Calculated properties

[GAM] tetragonal CaRbCsCl4 [I4mm], (100)-oriented surface, d_slab = 8.0 Å: calculated band gap = 4.43 eV
[PBEsol+DMFT] cubic Pd3LaS4 [Pm-3n], neutral boron interstitial (B_i), 32-atom host supercell: largest lasting moment of a d shell in the paramagnet = 0.091 μB, largest instantaneous moment of a d shell = 0.893 μB
[r2SCAN] tetragonal Cu4Pt5W [P4/mmm], (110)-oriented surface, d_slab = 7.8 Å: density of states within about 0.2 eV of the Fermi level = 0.597 states/eV per atom
[PBEsol] monoclinic Pt5Rh3 [C2], neutral rhodium-on-platinum antisite (Rh_Pt) (next to 4 Pt and 8 Rh), 32-atom host supercell: density of states within about 0.4 eV of the Fermi level = 1.559 states/eV per atom
[rVV10] trigonal Si2Te3 [P-31m]: energy of formation = 0.05 eV per atom [observed: Si2Te3 (P-31c): formation enthalpy -18.3 kcal/mol, or -0.159 eV/atom (mass spectrometry of vapour)]
[r2SCAN] tetragonal Ru4VSi3 [P4/mmm], neutral silicon vacancy defect (Va_Si) (site 1 of 3), 32-atom cell, μi = μi(pure element): defect formation energy = 0.30 eV
[WC] tetragonal ordered W0.625Mo0.375 [P4/mmm], (110)-oriented surface, d_slab = 4.4 Å (remark: doubtful): density of states within about 0.2 eV of the Fermi level = 0.788 states/eV per atom
[rVV10] monoclinic ScLaI2Br2 [Pm]: density of states within about 0.4 eV of the Fermi level = 0.778 states/eV per atom, shear modulus (Hill average) = 9.74 GPa, Young's modulus (Hill average) = 25.38 GPa, energy of mixing from ScIBr and LaIBr in the P21/m structure = 18.11 meV/atom, Poisson's ratio (Hill average) = 0.303
[r2SCAN] monoclinic Cs2TeO2F4 [C2/m], (010)-oriented surface, d_slab = 6.3 Å: ionization potential = 6.03 eV
[HSE06] tetragonal Bi2O2Te [I4/mmm], antimony replacing bismuth (Sb_Bi), 10% Sb-doped: calculated widest gap near the Fermi level = 0.409 eV, calculated gap between filled and empty levels = 0.409 eV
[LDA] tetragonal NiNb [P4/mmm]: volume = 13.4 Å³ per atom
[r2SCAN] famatinite-type Cu3AsSe4, magnesium replacing arsenic (Mg_As), 1 in every 4 substituted: substitution energy = -2.08 eV
[HSE06] orthorhombic ordered PbS0.625Se0.375 [Pmm2]: calculated widest gap near the Fermi level = 0.807 eV, calculated gap between filled and empty levels = 0.807 eV
[PET-MAD-S 1.6 (machine-learned potential)] rhombohedral Ga4Ir2Sc [R-3m]: shear modulus (Hill average) = 37.06 GPa, Young's modulus (Hill average) = 101.7 GPa, elastic constant C11 = 217.5 GPa, elastic constant C12 = 129.9 GPa, elastic constant C13 = 74.76 GPa, elastic constant C33 = 204.8 GPa
[r2SCAN+D3(BJ)] monoclinic MoV2Te6 [C2/m]: density of states within about 0.2 eV of the Fermi level = 0.345 states/eV per atom
[r2SCAN+rVV10] monoclinic PtNi5Co2Fe8 [C2/m], distant dopant pair: density of states within about 0.4 eV of the Fermi level = 0.734 states/eV per atom, spin polarisation near the Fermi level = -63.46 %, net spin moment of the cell = 60.92 μB, largest spin moment on one atom = 3.081 μB
[PBEsol] Ta3Nb2C5 [Immm], (010) surface, 8.9 Å film: work function = 3.59 eV
[r2SCAN] rhombohedral Ir2RuY4 [R-3m], (0001)-oriented surface, d_slab = 15.5 Å: surface energy = 0.92 J/m²
[HSE06] monoclinic PtLaGe3 [P2/m], (110)-oriented surface, d_slab = 12.0 Å (remark: doubtful: it includes the strain energy of another functional's geometry): surface energy = 0.91 J/m²
[SG4] orthorhombic GaZn3Ca2Ge4 [C222], silicon replacing germanium (Si_Ge) (site 1 of 3), 1 in every 12 substituted: density of states within about 0.4 eV of the Fermi level = 0.238 states/eV per atom
[PBEsol] orthorhombic NiMg2O4 [Imma], copper replacing nickel (Cu_Ni), 1 in every 4 substituted (remark: doubtful: the moment doesn't fit the electron count, so bands are partly filled on this k-mesh): net spin moment of the cell = 0.788 μB, largest spin moment on one atom = 0.319 μB
[r2SCAN+rVV10] monoclinic H2CuSe2O6 [P21/c], silver replacing copper (Ag_Cu), 1 in every 4 substituted (remark: not the ground state): largest spin moment on one atom = 0.703 μB
[HSE06] trigonal AlGa2N3 [P3m1]: calculated widest gap near the Fermi level = 3.778 eV, calculated gap between filled and empty levels = 3.778 eV [observed: AlGa2N3 (alloy, P63mc): band gap 4.09 eV (film, photoluminescence peak)]
[PBEsol] stannite Cu2CdGeSe4 [I-42m], Sc substituting for Cd, 1 in 5: substitution energy = -1.50 eV